First-principles data

According to PBEsol, alpha-tricadmium tellurate ((001) in-plane biaxial strain of +2%, no out-of-plane cell relaxation) has an electron band mass of 0.15 mₑ.
According to MACE-MPA-0 (machine-learned potential), Ti4PdNi3Si4 (space group Pm) has a VRH shear modulus G of 84.47 GPa, a Hill Young's modulus EH of 215.8 GPa, a ν (Hill average) of 0.277, a polycrystalline longitudinal sound velocity of 6.796 km s⁻¹, a polycrystalline shear wave velocity of 3.774 km s⁻¹ and a Debye temperature ΘD from the average sound velocity of 523.3 K.
At the Vashishta (force field) level, wurtzite InP (space group P63mc) (-2% biaxial strain in the (0001) plane) shows a cell volume per atom of 25.2 Å^3/atom. Measurements on unstrained InP (F-43m) find a volume of 25.03 Å³/atom (diffraction).
According to r²SCAN+rVV10+SOC, CGeSiSn (space group P3m1) (remark: doubtful: it includes the strain energy of another functional's geometry) has a ΔHf of 0.49 eV per atom.
At the PBE level, Sc₅Si₃ (scandium silicide) (space group P6₃/mcm) shows a mass per unit volume of 3.262 g cm⁻³, an average nearest-neighbor distance ⟨dNN⟩ of 2.750 Å, a lattice parameter along the a axis of 7.897 Å, a lattice constant c of 5.827 Å and a mean distance between the silicon site and the 11 closest atoms of 2.968 Å. In the lab, it shows a density of 3.3 g/cm³ (Mn5Si3 type) and a = 7.861, c = 5.812 Å (Mn5Si3 type).
According to GW (G0W0@PBE), Pb₂ZrHfO₆ (lead zirconium hafnium oxide) (space group R3m) has a computed band gap Eg of 3.44 eV.
At the LDA (VWN) level, zinc silicon nitride (space group P6̄m2) shows a D(E) averaged from about 0.2 eV below to about 0.2 eV above EF of 0.273 states/eV per atom and a ⟨vF⟩ of 5.098 10⁵ m/s.
At the LDA level, In2AlGaN3As (space group Amm2) shows a computed band gap Eg of 0.00 eV.
At the PBE level, SnCdSe₂ (tin cadmium selenide) (space group P4/mmm) (remark: doubtful) shows a ⟨vF⟩ of 6.694 10⁵ m/s.
At the PBEsol level, Pb₃LaTa₃O₁₂ (lead lanthanum tantalum oxide) (space group R3m) shows a hole conductivity effective mass (directional harmonic mean) of 0.854 mₑ.
At the PBE+D3(BJ) level, dibismuth tritelluride (space group R3̄m) shows a cell volume per atom of 33.6 Å^3/atom. When it is measured, the volume is 33.87 Å³/atom (diffraction).
At the r²SCAN level, ZrW₂MoN₄ (zirconium tungsten molybdenum nitride) (space group P3m1) (+3% uniaxial deformation along [112̄0], cell otherwise fixed) shows a computed band gap Eg of 0.00 eV.